Simulation summary

Calculations on Cu₂InAlSe₄ [I4̄] (biaxial ε∥ = -0.75%, (001) plane) with HSE06 hybrid DFT yield a volume of 23 Å³ per atom. With MACE-MPA-0 (machine-learned potential), we obtain for MgPtCuGa [F4̄3m] a volume of 15 Å³ per atom. Calculations on Lu₃SeS₂ [P3̄m1] with PET-OMAD-S (machine-learned potential) yield a volume of 20 Å³ per atom. Calculations on Mo₃Si₄ [I4/mmm] with r2SCAN meta-GGA yield a volume of 14 Å³ per atom. Calculations on Cu2ZnSnS3Se [P1] (+1% uniaxial strain along [010]) with DFT (PBEsol) yield a volume of 20 Å³ per atom. Calculations on TiMg [P4/nmm] with HISS yield a volume of 19 Å³ per atom. With TM, we obtain for TaNiSi [F4̄3m] (biaxial ε∥ = +2%, (001) plane) a volume of 15 Å³ per atom. With DFT-LDA, we obtain for MAX-phase Mo₂GaC a volume of 13 Å³ per atom. With r²SCAN+D3(BJ)-ATM, we obtain for BeHg3S4 [I-42m] a volume of 22 Å³ per atom. Calculations on Ta₅NbCN₂ [P3m1] with r2SCAN meta-GGA yield a volume of 14 Å³ per atom. Calculations on BaPdGe₃ [Fmm2] with PET-OMat-S (machine-learned potential) yield a volume of 22 Å³ per atom. Experiment gives BAsO4 (I-4) a volume of 11.26 Å³/atom (diffraction). With DFT-LDA, we obtain for cristobalite-type BAsO4 [I-4] a volume of 11 Å³ per atom. Experimentally, Li2ZnBr4 (Pnma) has a volume of 24.79 Å³/atom (diffraction). With r2SCAN meta-GGA, we obtain for Li2ZnBr4 [I-4] a volume of 27 Å³ per atom. With PET-OMat-S (machine-learned potential), we obtain for MnFe₂Al₃ [P4/mmm] (external pressure of 12 GPa) a volume of 11 Å³ per atom. With AM05, we obtain for Rb₂NaRhI₄Br₂ [C2/m] a volume of 40 Å³ per atom. Calculations on PbSnS₂ [P2₁/m] with r²SCAN+rVV10 yield a volume of 25 Å³ per atom.